r²SCAN+rVV10 gives CrMnTe2I (Pnma, no. 62) an average volume per atom of 28.0 Å³/atom.
r²SCAN gives lanthanum vanadate (Cmcm, no. 63) an average volume per atom of 15.0 Å³/atom. When LaVO4 (P21/c) is measured, the volume is 13.91 Å³/atom (diffraction).
r²SCAN predicts that Eu2PtPCl (R3m) has an average volume per atom of 23.7 Å³/atom.
HSE predicts that alpha-cadmium orthotellurate has an average volume per atom of 12.6 Å³/atom.
r²SCAN predicts that MgLi2O2 (Fdd2, no. 43) has an average volume per atom of 9.9 Å³/atom.
r²SCAN+U gives CuNiSe2O6 (P21/c, no. 14) an average volume per atom of 11.2 Å³/atom.
GGA-PBE gives ZnIr5Re4 (P-6m2, no. 187) an average volume per atom of 14.6 Å³/atom.
r²SCAN+rVV10 predicts that Ba8Bi4H2O (I4/mmm) has an average volume per atom of 34.8 Å³/atom.
GGA-PBE gives half-Heusler PdErSb an average volume per atom of 23.6 Å³/atom.
PBE0 predicts that trigonal rubidium hexafluorogermanate has an average volume per atom of 16.4 Å³/atom. Experimentally, Rb2GeF6 (P-3m1) has a volume of 15.61 Å³/atom (diffraction).
r²SCANh gives HfLuSbO6 (P2/c, no. 13) an average volume per atom of 11.7 Å³/atom.
r²SCAN+rVV10 predicts that TaRbO2F2 (P4/mmm, no. 123) has an average volume per atom of 16.2 Å³/atom.
r²SCAN predicts that OsNbO10P2 (P-1, no. 2) has an average volume per atom of 12.3 Å³/atom.
r²SCAN+rVV10 gives RaCsI3 (P63/mmc, no. 194) an average volume per atom of 47.4 Å³/atom.
GGA-PBE gives Ta3GeC (I4/mcm, no. 140) an average volume per atom of 15.4 Å³/atom.
r²SCAN+rVV10 gives MgLuTlS3 (P21/m, no. 11) an average volume per atom of 22.3 Å³/atom.
r²SCAN gives TlF3 (Pm-3m) an average volume per atom of 20.0 Å³/atom. Experimentally, TlF3 (Pnma) has a volume of 12.25 Å³/atom (diffraction).
r²SCAN gives CoVAs2 (P-3m1, no. 164) an average volume per atom of 15.0 Å³/atom.
GGA-PBE predicts that VRbTe2 (P-3m1, no. 164) has an average volume per atom of 31.6 Å³/atom.
r²SCAN gives Zr3Sc2Li5S10 (P3m1, no. 156) an average volume per atom of 18.2 Å³/atom.
HSEsol gives PdCs2I2Br4 (P4/mmm, no. 123) (spin-restricted) an average volume per atom of 35.9 Å³/atom. When PdCs2I2Br4 (I4/mmm) is measured, the volume is 36.38 Å³/atom (diffraction).
r²SCAN predicts that Sn4MnTi (P6222, no. 180) has an average volume per atom of 21.8 Å³/atom.
r²SCAN predicts that Ag2Cs2F5 (P4/mmm, no. 123) has an average volume per atom of 19.7 Å³/atom.
r²SCAN predicts that NaSc3O2N2 (R-3m) has an average volume per atom of 11.5 Å³/atom.